AgBiO2 [C2/m], (010) surface, 3.5 Å film / HSE06 / calculated lowest direct bandgap 3.088 eV
ferroelectric LiNbO3(11-20) slab, 10.3 Å film / HSE06 / calculated lowest direct bandgap 4.491 eV; vs expt.: bulk LiNbO3 (R3c): smallest direct gap 4.3 eV (single crystal, 298 K, direct transition)
Al4As3Sb [Cm], (010) surface, 4.1 Å film / HSE06@PBE / calculated lowest direct bandgap 2.601 eV
AlTaO4 [C2/m], (100) surface, 11.6 Å film / LDA / calculated lowest direct bandgap 3.761 eV
wurtzite AlP [P63mc] / HSE06@PBE / calculated lowest direct bandgap 3.228 eV; vs expt.: AlP (F-43m): smallest direct gap 3.6 eV (298 K)
SrTe2(001) slab [Pa-3], 7.9 Å film / PBE / calculated lowest direct bandgap 1.621 eV
Bi3SbTe6 [Pm], 2D form, 2 layers / HSE06 / calculated lowest direct bandgap 0.833 eV
HgTe, film with its surfaces parallel to the (110) planes, about 12 Å thick, with S for the outermost Te / PBEsol (remark: doubtful: the gap is so narrow that the bands may be crossed or inverted) / calculated lowest direct bandgap 0.059 eV
2H-SiC(10-10) slab, 21.4 Å film, hydrogen-capped / PBE+D3(BJ) / calculated lowest direct bandgap 2.833 eV; vs expt.: bulk SiC (cubic, F-43m): smallest direct gap 6.0 eV (300 K)
Pb3SnO4 [Pm], 2D form, 1 layer / LDA / calculated lowest direct bandgap 2.425 eV
ordered Ge0.25Si0.75 [Pmn21] / LDA / calculated lowest direct bandgap 0.576 eV
In4AlP3As2(11-20) slab [R3m], 6.2 Å film / PBE / calculated lowest direct bandgap 0.686 eV
Al2O3, film with its surfaces parallel to the (0001) planes, about 13 Å thick / HSE06@PBE / calculated lowest direct bandgap 6.582 eV
HfZrO3Te [Pmm2], 2D form, 1 layer / PBE+D3(BJ) / calculated lowest direct bandgap 1.421 eV
beta-NaFeO2-type MgSiN2(010) slab, 16.2 Å film / HSE06@PBE / calculated lowest direct bandgap 4.583 eV; vs expt.: MgSiN2 (Pna21): smallest direct gap 6.35 eV (film, optical transmittance)
CuPt-ordered In0.5Ga0.5P / PW91 / calculated lowest direct bandgap 0.589 eV; vs expt.: band gap 1.85 eV (CuPt-ordered, 298 K, ordered alloy, smallest gap observed)
BaSnF4 [P4/nmm], sheet, 2 layers / PBEsol+D3 / calculated lowest direct bandgap 3.352 eV
SnGeS2Se2 [Pm] / PBE0@PBE / calculated lowest direct bandgap 1.663 eV
ordered AlTe0.5Se0.5 [R3m] / LDA / calculated lowest direct bandgap 1.093 eV
PbBr2 [Cmce], 2D form, 2 layers / HSE06@PBE / calculated lowest direct bandgap 3.626 eV; vs expt.: bulk PbBr2 (Pnma): optical gap 3.93 eV (8 K, two-photon excitation spectroscopy)
wurtzite GaP [P63mc] / HSE06@PBE / calculated lowest direct bandgap 2.240 eV; vs expt.: GaP (P63mc): band gap 2.19 eV (nanostructure, film, 10 K, photoluminescence excitation)
BiSbSeTe2 [C2/m], 2D form, 1 layer / HSE06@PBE / calculated lowest direct bandgap 1.409 eV
ordered Sn0.5Si0.5O2 [Pmn21] / PBE / calculated lowest direct bandgap 1.818 eV
Li2Zn2PAs(11-20) slab [R3m], 6.2 Å film / LDA / calculated lowest direct bandgap 1.103 eV